With r2SCAN, we obtain for Pt2CuGa (Cmcm) (no spin) a volume per atom of 13.9 Å^3/atom. Calculations on LiLaAg15Ga8Al7Se32 (No. 1) with HSEsol yield a volume per atom of 24.2 Å^3/atom. With r2SCAN, we obtain for Lu$_{16}$Zr$_{15}$O$_{55}$PN (#6) a volume per atom of 15.6 Å^3/atom. Calculations on Sn$_8$PdSrBa$_6$O$_{24}$ (#25) with r²SCANh yield a volume per atom of 14.0 Å^3/atom. With r²SCAN+rVV10, we obtain for LiNa$_3$P$_2$O$_7$ (#20) a volume per atom of 11.5 Å^3/atom. With r2SCAN, we obtain for V$_{12}$Li$_5$O$_{30}$ (#12) a volume per atom of 11.5 Å^3/atom. Calculations on Li3IrPd4Zn4In4 (Fm-3m) with rev-vdW-DF2 yield a volume per atom of 15.8 Å^3/atom. Calculations on Rh3Al4 (Cmmm) with r2SCAN yield a volume per atom of 14.7 Å^3/atom. Calculations on NaSc8(NH)(NH2)3F20 (No. 6) with r2SCAN yield a volume per atom of 12.4 Å^3/atom. With r²SCAN+rVV10, we obtain for hexagonal zinc(II) selenide a volume per atom of 22.4 Å^3/atom. Experimentally, ZnSe (P63mc) has a volume of 22.39 Å³/atom (diffraction). Calculations on BaGeN$_2$ (#64) with PBEsol yield a volume per atom of 16.2 Å^3/atom. Calculations on CoNi2 (Cmcm) with r2SCAN yield a volume per atom of 10.6 Å^3/atom.